DFT results

1. Pd7Sn3 (#12): r2SCAN computed E_g 0.00 eV
2. Al2F3 (#12), with the lattice vectors of In2F3: evGW@r2SCAN computed E_g 1.78 eV
3. MgRuCuZn (#47), (001) plane strained biaxially by +2.4%: HSE06 computed E_g 0.00 eV
4. Hg3Zn2Se5 (Cm): M06-HF computed E_g 5.50 eV
5. FeCoPd4Ni10 (#12), uniaxial [010] strain of +1%: HSE06 computed E_g 0.00 eV
6. Ta2CoAl4 (#8): PBEsol+SOC computed E_g 0.00 eV
7. Nb3Al2 (#127), at 10 GPa: vdW-DF-C09 computed E_g 0.00 eV
8. BaMg2Au2 (#139), uniaxial [001] strain of +0.75%: HSE06 computed E_g 0.00 eV
9. ZrRhAl5 (P4/mmm): PBEsol+DMFT computed E_g 0.00 eV
10. LiCd2GaSe3S (#1): AM05 computed E_g 1.12 eV
11. C8H12Cl4N4O2V2 (#2): r2SCAN+rVV10 computed E_g 2.16 eV
12. Sc3Y2Ga2N7 (#160), (0001) plane strained biaxially by -2.4%: r2SCAN+rVV10 computed E_g 0.69 eV
13. Sr2LuInTe4 (#10), P2/m chemical order, 46% hetero-pairs: PBE0 computed E_g 0.99 eV
14. Na2CuF4 (#14), +2.4% equibiaxial strain in (010), other strain components zero: vdW-DF computed E_g 0.78 eV
15. BaMnOsO6 (#149), parallel magnetic moments: TM computed E_g 0.00 eV
16. Ba3ZnP2O (P4/mmm), at 1.5 GPa: ωB97X computed E_g 5.63 eV
17. Ti4AlSiC2 (#187): LDA computed E_g 0.00 eV
18. Cu2MnSiSSe3 (#8): PBEsol+DMFT computed E_g 1.62 eV
19. Cs2HAuBr6 (#139), with the lattice vectors of Cs2HAuI6: MS-PBEl computed E_g 1.62 eV
20. MgIrRhAl (#216), (001) plane strained biaxially by +3%: optB88-vdW computed E_g 0.00 eV
21. AlBN2 (P-4m2), -1.5% biaxial strain in the (110) plane: PBEsol computed E_g 2.41 eV
22. Cu2ZrTe3 (#11): HSE06+D3(BJ) computed E_g 0.45 eV
23. Ru3Ga2B2 (#65), uniaxially strained by +3.6% along [001], zero transverse strain: PBEsol computed E_g 0.00 eV
24. Ba2Sr2Se3Te (#47), (001) plane strained biaxially by +1%: AM05 computed E_g 2.21 eV
25. Ti2GaC (#160), uniaxial [1-100] strain of -1%: HSE06 computed E_g 0.00 eV
26. Mo2CrNiN (#123), with the lattice vectors of Mo2CrPtN: LDA computed E_g 0.00 eV
27. LiMnBiO (#51): BEEF-vdW computed E_g 0.00 eV
28. Y2Cr2Si3 (#12): r2SCAN computed E_g 0.00 eV
29. zircon-type ScVO4 (I41/amd), +3% biaxial strain in the (110) plane, other dimensions held: TASK computed E_g 3.41 eV [measured: unstrained ScVO4 (I41/amd): optical gap = 3.49 eV (77 K, lowest band of the luminescence excitation spectrum)]
30. monoclinic zirconia, strained +4.5% in shear between [100] and [010]: MN15 computed E_g 7.02 eV [measured: unstrained ZrO2 (P21/c): band gap = 5.3 eV]
31. WAu3 (#194): WC computed E_g 0.00 eV
32. ZrSe2 (zirconium diselenide) (#166): HLE17 computed E_g 0.70 eV [measured: ZrSe2 (1T, P-3m1): band gap = 1.1 eV]